Calculated properties

With HISS, we obtain for FrK₂NbO₄ in I4̄2m a calculated minimum direct band gap of 5.825 eV and an orientationally averaged effective hole mass (harmonic average) of 2.633 m_e.
With vdW-DF2, we obtain for a (1 0 0)-oriented PbCdZn₂Se₄ surface in I4̄ (9.2 Å film) a calculated minimum direct band gap of 1.967 eV.
Calculations on a (112̄0)-oriented Cs₂KI₃ surface in P3̄m1 (10.5 Å film) with HSE12s yield a calculated minimum direct band gap of 4.410 eV.
With vdW-DF3-opt1, we obtain for a (010) thin film of YAlO₃ (about 11 Å thick (on the ordered crystal's own axes), with Se for the outermost O) a calculated minimum direct band gap of 0.823 eV.
Calculations on a (112̄0)-oriented KMgSbCl₆ surface in P312 (13.4 Å film) with HISS yield a calculated minimum direct band gap of 4.686 eV.
With HSEsol, we obtain for a (001) film of SrS (about 15 Å thick, with Zn for the outermost Sr) a calculated minimum direct band gap of 1.509 eV.
With DFT-HSE06, we obtain for a (0 0 1)-oriented BaNiSi surface in Cmce (3.8 Å film) a calculated minimum direct band gap of 1.107 eV.
Calculations on the (010) surface of Rb2Cd2OSe2 in C2/m (4.3 Å film) with DFT-HSE06 yield a calculated minimum direct band gap of 2.220 eV.
Calculations on Rb₂NaAs in P6₃/mmc with HSEsol yield a calculated minimum direct band gap of 0.565 eV and an orientationally averaged effective hole mass (harmonic average) of 0.861 m_e.
With DFT-HSE06, we obtain for AgSbS2 in P2/c a calculated minimum direct band gap of 1.410 eV. As measured, AgSbS2 (miargyrite, monoclinic, Cc) has a band gap of 1.72 eV (powder, diffuse reflectance spectroscopy).
Calculations on SrMgSi in Pnma with DFT-r2SCAN yield a calculated minimum direct band gap of 0.283 eV.
Calculations on a (0 1 0)-oriented ordered AlP₀.₄As₀.₄Sb₀.₂ surface in Cm (6.0 Å film) with DFT-HSE06 yield a calculated minimum direct band gap of 1.016 eV.